Simulation summary

* cubic MgMn$_{4}$Sn (F$\bar{4}$3m, No. 216): DFT-LDA mean atomic volume 13 Å³/atom
* LiCuGa2Se2S2 (C2): r²SCAN mean atomic volume 21 Å³/atom
* tetragonal SrRhSi$_{3}$ (I4mm, No. 107): PET-OMAD-S (machine-learned potential) mean atomic volume 18 Å³/atom
* trigonal RbHgBiBr$_{6}$ (P312, No. 149): r²SCAN mean atomic volume 39 Å³/atom
* trigonal CaMg$_{2}$Bi$_{2}$ (P$\bar{3}$m1, No. 164), at p = 2 GPa: PET-OMAD-S+D3(BJ) (machine-learned potential) mean atomic volume 27 Å³/atom; vs expt.: CaMg2Bi2 (P-3m1) at ambient pressure: volume = 29.57 Å³/atom (173 K, diffraction)
* Hg4SeS3 (Amm2): GGA-PBEsol mean atomic volume 28 Å³/atom
* tetragonal SRO (I4/mcm, No. 140), uniaxial strain ε = +1% along [001]: r²SCAN mean atomic volume 12 Å³/atom; vs expt.: unstrained SrRuO3 (Pnma): volume = 12.08 Å³/atom (diffraction)
* Sr2Cr3As2O2 (I-4m2), -3% biaxial strain in the (001) plane: r²SCAN mean atomic volume 17 Å³/atom
* trigonal Ti$_{2}$CB (P$\bar{3}$m1, No. 164): GGA-PBEsol mean atomic volume 11 Å³/atom
* CuAlCOCl4 (P-1): r2SCAN+D3(BJ) mean atomic volume 23 Å³/atom; vs expt.: volume = 24.41 Å³/atom (298 K, diffraction)
* tetragonal ScRuCo$_{2}$C (P4/mmm, No. 123): r2SCAN+rVV10 mean atomic volume 12 Å³/atom
* tetragonal Cd$_{2}$ZnSTe$_{2}$ (I$\bar{4}$m2, No. 119): GGA-PBEsol mean atomic volume 29 Å³/atom
* tetragonal Mn$_{2}$FeAl$_{3}$ (P4/mmm, No. 123): r²SCAN (remark: doubtful: it relaxed to a cell whose proportions differ from the given one's by over 8%) mean atomic volume 13 Å³/atom
* trigonal Ba$_{3}$Mg$_{2}$Cu$_{2}$As$_{4}$ (P$\bar{3}$m1, No. 164): GGA-PBEsol mean atomic volume 25 Å³/atom
* cubic LuZn$_{2}$In (Fm$\bar{3}$m, No. 225): GGA-PBEsol mean atomic volume 19 Å³/atom
* monoclinic PbCdSn$_{2}$Te$_{4}$ (P2/m, No. 10): PET-OMat-S (machine-learned potential) mean atomic volume 33 Å³/atom